DFT results

DFT-r2SCAN gives Zr₃SiO₈ (Cmmm) (remark: doubtful: it includes the strain energy of another functional's geometry) an energy of formation of -3.4 eV/atom.

DFT-PBE predicts that LiNbO3-type zinc metatitanate (remark: doubtful: it includes the strain energy of another functional's geometry) has an energy of formation of -2.3 eV/atom. When ZnTiO3 (R-3) is measured, the formation enthalpy is -309.1 kcal/mol (298 K).

PET-OMat-S (machine-learned potential) gives MoReTe₄ (P-6m2) (remark: doubtful: it includes the strain energy of another functional's geometry) an energy of formation of 0.0 eV/atom.

PET-OMat-S (machine-learned potential) gives calcium disilicide (CaSi₂) (P4₁32) an energy of formation of -0.3 eV/atom. In the lab, CaSi2 (R-3m) shows a formation enthalpy of -113 kJ/mol, or -0.392 eV per atom (give or take 0.017, at 298 K, from vapour pressures by Knudsen effusion).

rSCAN predicts that MnGeS2 (Pmmm) (remark: doubtful: it includes the strain energy of another functional's geometry) has an energy of formation of -0.6 eV/atom.

DFT-PBE predicts that TaZnB4 (Pmmm) has an energy of formation of -0.1 eV/atom.

PET-OMat-S (machine-learned potential) gives Nb₂CrCo₃ (P6₃/mmc) an energy of formation of -0.2 eV/atom.

DFT-PBEsol predicts that ordered Si₀.₅Ge₂.₅P₄ (Pm) (remark: doubtful: it includes the strain energy of another functional's geometry) has an energy of formation of 0.2 eV/atom.

revTPSS predicts that Ru₃Ir (Pmm2) (remark: doubtful: it includes the strain energy of another functional's geometry) has an energy of formation of 0.0 eV/atom.

DFT-PBE gives Al₂Ga₂N₃As (Cm) an energy of formation of -0.5 eV/atom.

PBE+U predicts that TmNi₃Al₄O₁₂ (Im-3) has an energy of formation of -2.6 eV/atom.

revPBE predicts that CoFe (P-6m2) (remark: doubtful: it includes the strain energy of another functional's geometry) has an energy of formation of 0.3 eV/atom.

DFT-PBE predicts that PtNi3Al4 (Pm) has an energy of formation of -0.7 eV/atom.

DFT-PBE gives PrNiIn₄ (Cmcm) an energy of formation of -0.4 eV/atom.

DFT-r2SCAN gives Na3NbSe4 (I-43m) an energy of formation of -1.2 eV/atom.

DFT-PBE gives ordered Na₀.₈Li₀.₂H (I4/mmm) an energy of formation of -0.2 eV/atom.